Formula & Space group & System & Functional & Remark & Result & expt. \\
\hline
HfZrTi$_2$Si$_8$ & Amm2 & under biaxial strain of +2% in the (001) plane, other dimensions fixed & DFT (r2SCAN) & - & calculated bandgap 0.00 eV & - \\
MnNi$_2$Cl$_6$ & - & 2D sheet & PBEsol+U & - & CBM depth below vacuum 4.36 eV & - \\
W$_4$S$_5$Se$_3$ & P3m1 & (0001)-plane biaxial strain: -1% & r2SCAN+rVV10 & - & calculated bandgap 0.86 eV & - \\
PbZrNSb & P3m1 & - & hybrid DFT (HSE06) & - & calculated bandgap 0.00 eV & - \\
NiPtF$_6$ & R$\bar{3}$ & (0001)-plane biaxial strain: -1.5% & DFT (LDA) & - & reciprocal of the direction-averaged inverse hole effective mass 4.491 m_e; maximum local spin moment 1.536 μB; strain-induced change in total energy 1.385 meV per atom; average in-plane stress (tensile positive) -1.152 GPa & - \\
SnS & Pnma & -2.4% biaxial strain in the (010) plane & DFT (PBEsol) & - & V/N 22.7 Å³/atom & unstrained SnS (Pnma): volume = 24.54 Å³/atom (diffraction) \\
GeSi$_6$ & R3m & (0001)-plane biaxial strain: +2% & DFT (PBEsol) & - & cell parameter a 3.943 angstrom; cell length c 65.66 angstrom; volumetric mass density 2.717 g/cm^3; mean NN distance 2.368 angstrom; shortest Ge–X distance (X in the first shell) 2.405 angstrom; largest Ge–ligand distance in the first coordination shell 2.411 angstrom & - \\
MnSiO3 & R-3 & - & rigid-ion Morse (force field) & - & V/N 9.8 Å³/atom & MnSiO3 (P-1): volume = 11.60 Å³/atom (diffraction) \\
AuAgSb & P4/nmm & on the lattice of AuCuSb & vdW-DF2 & - & near-Fermi-level density of states (DOS, window half-width ≈ 0.2 eV) 0.290 states/eV per atom & - \\
rutile TiO$_2$ & P4$_2$/mnm & under biaxial strain of +2.25% in the (001) plane, other dimensions fixed & Buckingham (force field) & - & strain-induced change in total energy 16.36 meV per atom; average in-plane stress (tensile positive) 10.83 GPa & - \\
AlPS$_2$Te$_2$ & C2 & (001)-plane biaxial strain: +3% & PET-OMAD-S+D3(BJ) (machine-learned potential) & without LO-TO splitting & highest phonon wavenumber at q = 0 (without LO–TO splitting) 505 cm^-1 & - \\
HfTiO$_4$ & Pnc2 & (001)-plane biaxial strain: +1.2% & MACE-MPA-0 (machine-learned potential) & - & strain-induced change in total energy 3.382 meV per atom; average in-plane stress (tensile positive) 3.907 GPa & - \\
MnRhAs & P$\bar{6}$2m & - & WC & - & magnetization M 1.10 Bohr magnetons per atom & - \\
delafossite CuInO2 & R-3m & -2% uniaxial strain along [0001] & DFT (LDA) & - & calculated minimum direct band gap 0.589 eV & - \\
Mg$_2$ZnO$_3$ & P$\bar{3}$m1 & -1.2% [0001] uniaxial strain & SevenNet-l3i5+D3(BJ) (machine-learned potential) & - & V/N 9.5 Å³/atom & - \\
InGaPAs & P3m1 & -3% [0001] uniaxial strain & DFT (LDA) & - & lowest q = 0 optical phonon frequency ν$_{opt}$ (minus sign if imaginary) 48.45 cm^-1 & - \\
GaVC2 & P3m1 & uniaxial strain ∥ [0001]: -2.25%, transverse dimensions constant & DFT (PBE) & - & m$_e$* 9.11 m_e & - \\
PdPt$_2$Te$_3$ & Cmc2$_1$ & (001)-plane biaxial strain: -2% & revPBE & - & near-Fermi-level density of states (DOS, window half-width ≈ 0.4 eV) 0.518 states/eV per atom & - \\
A15 V3Si & Pm-3n & +0.5% biaxial strain in the (001) plane & DFT (r2SCAN) & - & V/N 12.8 Å³/atom & unstrained V3Si (Pm-3n): volume = 13.24 Å³/atom (diffraction) \\
Ir$_4$Ga$_3$Si & Im$\bar{3}$m & - & LAK & - & formation energy from the elements -0.37 eV per atom & - \\
Dy$_2$CoSi$_2$ & C2/m & - & DFT (PBE) & - & cell parameter a 10.44 angstrom; b-axis length 4.131 angstrom; cell length c 9.990 angstrom; interaxial angle β in the conventional cell 119.3 degrees & a = 10.395, b = 4.134, c = 9.966 Å (on the paper's own axes) \\
HfNbTi$_2$Si$_4$ & Pmmm & - & optB88-vdW & - & near-Fermi-level density of states (DOS, window half-width ≈ 0.2 eV) 0.553 states/eV per atom & - \\
Sn$_2$FeNbO$_6$ & Pmm2 & +1.6% [010] uniaxial strain & rev-vdW-DF2 & - & maximum local spin moment 3.883 μB; strain-induced change in total energy 1.132 meV per atom; axial stress under uniaxial loading (tensile positive) 1.676 GPa & - \\
Ga$_3$AsSb$_2$ & I$\bar{4}$m2 & - & MACE-MPA-0 (machine-learned potential) & - & lowest q = 0 optical phonon frequency ν$_{opt}$ (minus sign if imaginary) 55.95 cm^-1 & - \\